DFT results

Crystal & Space group & Case & Theory & Result & observed \\
\hline
tetragonal Nb2PtPd9 & P4/mmm & - & r²SCAN & length of lattice vector a 3.933 angstrom; c-axis lattice parameter 11.81 angstrom & - \\
orthorhombic Sr2Au4Ge3Sb & C222 & - & r²SCAN & length of lattice vector a 6.406 angstrom; lattice parameter b 6.407 angstrom; c-axis lattice parameter 11.01 angstrom & - \\
Nb4ZnSi & P4/mcc & Ge substituting for Si, 1 in 4 & r²SCAN & length of lattice vector a 6.231 angstrom; c-axis lattice parameter 5.126 angstrom; ⟨d⟩ from the doped site to its 10 NNs 2.655 angstrom; relative change in volume per atom 0.567 % & - \\
3R-molybdenum disulphide & R3m & Se_{Mo} defect, 1/12 substitution & r2SCAN+D3(BJ) & length of lattice vector a 3.214 angstrom; c-axis lattice parameter 18.27 angstrom; ⟨d⟩ from the doped site to its 6 NNs 2.504 angstrom; relative change in volume per atom 1.830 % & - \\
Ti4Cu2O & Fd-3m & Li substituting for Cu, 1 in 8 & r²SCAN & length of lattice vector a 11.39 angstrom; ⟨d⟩ from the doped site to its 12 NNs 2.708 angstrom; relative change in volume per atom 0.116 % & - \\
monoclinic Pt3PdTe8 & C2/m & - & r²SCAN & length of lattice vector a 10.82 angstrom; lattice parameter b 8.108 angstrom; c-axis lattice parameter 8.868 angstrom & - \\
MgNd2Ni2 & P4/mbm & - & GGA-PBEsol & length of lattice vector a 7.338 angstrom; c-axis lattice parameter 3.756 angstrom; crystallographic density Dx 7.064 g cm⁻³; mean NN distance 2.758 angstrom; shortest interatomic distance 2.598 angstrom & a = 7.525 Å (X-ray diffraction) \\
orthorhombic La5Ge2Te & Fmmm & Bi_{Ge} defect (site 2 of 2), 1/8 substitution & r²SCAN & length of lattice vector a 11.88 angstrom; lattice parameter b 11.86 angstrom; c-axis lattice parameter 14.13 angstrom; ⟨d⟩ from the doped site to its 9 NNs 3.345 angstrom; relative change in volume per atom 1.357 % & - \\
Sr2ZrTiO6 & I4/m & - & r²SCAN & length of lattice vector a 5.651 angstrom; c-axis lattice parameter 8.113 angstrom & - \\
MoAl5 & C2/c & Pb substituting for Mo, 1 in 6 & r²SCAN & length of lattice vector a 8.560 angstrom; lattice parameter b 4.939 angstrom; c-axis lattice parameter 9.377 angstrom; ⟨d⟩ from the doped site to its 12 NNs 2.926 angstrom; relative change in volume per atom 3.793 % & - \\
tetragonal LiYS2 & I4_1/amd & - & r²SCAN & length of lattice vector a 5.430 angstrom; c-axis lattice parameter 11.19 angstrom & - \\
TiMnPtAl & F-43m & - & r²SCAN & length of lattice vector a 6.014 angstrom & - \\